Computed values

Tl2Al2SSe3 (P3m1)
functional: PBE+D3(BJ)
lattice parameter a: 3.868 Å
lattice parameter c: 16.15 Å
mass per unit volume: 5.806 g/cm³
average nearest-neighbour interatomic distance: 2.555 Å
distance from aluminum to the closest atom in its first coordination shell: 2.476 Å
maximum first-shell Al–neighbour separation r_max: 2.643 Å

Li2TaNbO6 (R-3), +1.2% biaxial strain in the (0001) plane
functional: PBEsol
lattice parameter a: 5.228 Å
lattice parameter c: 13.61 Å
mass per unit volume: 5.934 g/cm³
average nearest-neighbour interatomic distance: 1.992 Å
distance from niobium to the closest atom in its first coordination shell: 1.983 Å
maximum first-shell Nb–neighbour separation r_max: 1.983 Å

CdZnTe2 (P3m1)
functional: r2SCAN
theoretical minimum direct band gap: 1.124 eV

WMo3N4 (C2/m)
functional: PET-MAD-S 1.6 (machine-learned potential)
remark: without LO-TO splitting
highest optical phonon frequency at Γ: 629 1/cm

B6N5P (R32)
functional: GFN1-xTB (tight binding)
average volume per atom: 10.2 Å^3/atom

beta-InGaO3, -1% strain applied along the [010] axis
functional: PBE+D4
average volume per atom: 12.6 Å^3/atom
expt.: unstrained InGaO3 (P63/mmc): volume 11.42 Å³/atom (diffraction)

HfZrO4 (I4_1/a)
functional: PBE
average volume per atom: 11.4 Å^3/atom

TiTa2Si6 (C222)
functional: PBEsol
average volume per atom: 14.1 Å^3/atom

jadeite (NaAlSi2O6) (C2/c)
functional: HSE06@PBE
theoretical minimum direct band gap: 7.442 eV

Zr4CN2 (I4/mmm), +2% strain applied along the [110] axis
functional: PET-OMat-S (machine-learned potential)
average volume per atom: 14.3 Å^3/atom

LaYCr2O6 (R3), at 7.5 GPa
functional: PBE0
theoretical minimum direct band gap: 5.276 eV
maximum spin magnetic moment on a single atom: 2.807 μ_B

Ge2SbInTe5 (P3m1), at the lattice parameters of Ge2SbGaTe5
functional: rVV10
average nearest-neighbour interatomic distance: 2.950 Å
average of the 3 shortest interatomic distances from the In site: 2.904 Å

Pb2ZrTiO6 (I4mm)
functional: LAK
orientationally averaged effective hole mass (harmonic average): 0.588 m0

ZrTe2, nanosheet, uniaxially strained by -0.5% along a shortest lattice vector
functional: PBEsol
vacuum work function: 4.93 eV

SnSi7C8 (R3m)
functional: TPSS
remark: doubtful: the gap is so narrow that the bands may be inverted
orientationally averaged effective hole mass (harmonic average): 0.600 m0

VSnS2Se2 (P3m1), -1.6% biaxial strain in the (0001) plane
functional: r2SCAN+D3(BJ)
average volume per atom: 21.5 Å^3/atom